{"formula": "hexagonal FeGe", "sg": "P6/mmm", "xc": "optB86b-vdW", "spin moment of Fe [μB]": 1.47, "measured": "ordered moment 1.67 μB (hexagonal, for Fe, 4.2 K)"}
{"formula": "DyFeO3 orthoferrite", "xc": "revPBE+D3", "remark": "4f moments left out", "spin moment of Fe [μB]": 3.54}
{"formula": "calcite-type iron carbonate", "xc": "r2SCAN+D4", "spin moment of Fe [μB]": 3.42, "measured": "ordered moment 5 μB (calcite type, for Fe, neutron diffraction)"}
{"formula": "pyrite iron(II) disulfide", "sg": "Pa-3, No. 205", "xc": "revTPSS", "spin moment of Fe [μB]": 0.00}
{"formula": "gillespite (BaFeSi4O10)", "xc": "DFT (PBE)", "spin moment of Fe [μB]": 3.33}
{"formula": "Bi2Fe4O9", "sg": "Pbam, No. 55", "xc": "r2SCAN0", "spin moment of Fe [μB]": 4.07, "spin moment of O [μB]": 0.18, "measured": "ordered moment 3.52 μB (single crystal, for Fe, 15 K, single-crystal neutron diffraction)"}
{"formula": "orthorhombic CuFe2S3", "xc": "RPBE", "spin moment of Fe [μB]": 2.94, "measured": "ordered moment 3.2 μB (for Fe, roughly)"}
{"formula": "gamma′-tetrairon nitride", "sg": "Pm-3m, No. 221", "xc": "optB86b-vdW", "spin moment of Fe [μB]": 2.96, "measured": "ordered moment 2.01 μB (E2_1 cubic, for Fe, 3c site)"}
{"formula": "bcc iron", "sg": "Im-3m, No. 229", "xc": "HSE06+D3", "spin moment of Fe [μB]": 3.07, "measured": "ordered moment 2.2 μB (for Fe, neutron scattering)"}
{"formula": "CuFeSe2", "sg": "P-42m", "xc": "AM05", "spin moment of Fe [μB]": 2.50}
{"formula": "L12 FePt3", "sg": "Pm-3m, No. 221", "xc": "BEEF-vdW", "spin moment of Fe [μB]": 3.40, "spin moment of Pt [μB]": 0.17, "measured": "ordered moment 3.3 μB (Cu3Au type, for Fe, atomically ordered, neutron diffraction)"}
{"formula": "FeAl2O4", "sg": "Fd-3m", "xc": "DFT (PBE)", "spin moment of Fe [μB]": 3.16}
{"formula": "thiospinel iron chromium sulfide", "xc": "B3LYP", "spin moment of Fe [μB]": 3.42, "spin moment of Cr [μB]": 2.80, "measured": "ordered moment 3.69 μB (for Fe, at 4 K, by neutron diffraction, on a powder), ordered moment 2.64 μB (for Cr, at 4 K, by neutron diffraction, on a powder)"}
{"formula": "LuFe2O4", "sg": "R-3m, No. 166", "xc": "DFT (PBE)", "spin moment of Fe [μB]": 3.36}
{"formula": "franklinite (zinc ferrite)", "case": "r2SCAN+U relaxed structure", "xc": "PBEsol with its own U and V", "spin moment of Fe [μB]": 3.95, "measured": "ordered moment 3 μB (single crystal, for Fe, 6 K, single-crystal neutron diffraction)"}
{"formula": "FeO (iron(II) oxide)", "sg": "Fm-3m, No. 225", "xc": "DFT (r2SCAN)", "spin moment of Fe [μB]": 3.47, "measured": "ordered moment 4.03 μB (for Fe, for the composition Fe₀.₉₉O, at 8 K, by neutron diffraction, on a powder)"}